orthorhombic Ag2Cu2Al5In3 (Fmm2) by HISS => density of states within about 0.4 eV of the Fermi energy 0.253 states/eV per atom, highest zone-center phonon frequency of the computed cell 273.9 1/cm, mixing energy relative to AgCuIn4 and AgCuAl4 in the P4/mmm structure 54.42 meV per atom
tetragonal AgAlSe2 (silver aluminum selenide) (P-4m2) by DFT-PBEsol => incompressibility 62 GPa
orthorhombic ZnHg2Te3 (I2_12_12_1) by DFT-PBEsol => enthalpy of formation -0.1 eV atom⁻¹
monoclinic MgSn2 (C2/c) by DFT-PBEsol => average volume per atom 24 Å3/atom
tetragonal Mn2InGa (P4/mmm) by PBEsol+DMFT => maximum dynamically screened moment of a d shell in the paramagnetic state 3.299 μ_B, largest instantaneous d-electron local moment 3.496 μ_B
Ba3SrSi8 (R32) by PET-OMAD-S (machine-learned potential) => incompressibility 53 GPa
hcp Al (P63/mmc), -1.6% uniaxial strain along [0001] by HISS (remark: without LO-TO splitting) => highest Γ-point phonon frequency 333 1/cm
rhombohedral Mg2Ni3As (R-3m) by SCAN => density of states within about 0.2 eV of the Fermi energy 0.503 states/eV per atom
L10 CoPt, +2.4% strain applied along the [110] axis by BEEF-vdW => density of states within about 0.2 eV of the Fermi energy 1.164 states/eV per atom, Fermi-surface average of v_F 3.606 10⁵ m/s, near-E_F spin polarization -67.26 %, max. atomic spin moment m_s 1.948 μ_B, strain-induced change in total energy 4.159 meV per atom, σ (uniaxial, tension positive) 4.104 GPa; vs lab value: CoPt (P4/mmm): ordered moment = 1.7 μB (for Co, on a powder)
tetragonal PtPdSi4 (P4/mmm) by DFT-HSE06 => density of states within about 0.2 eV of the Fermi energy 0.215 states/eV per atom
Ti5Ag (Cmmm) by EAM (force field) => incompressibility 99 GPa
Ca4BiTe2Cl (I4/mmm) by AK13 => orientationally averaged electronic relative permittivity ε_r,∞ 5.569, directionally averaged long-wavelength refractive index 2.360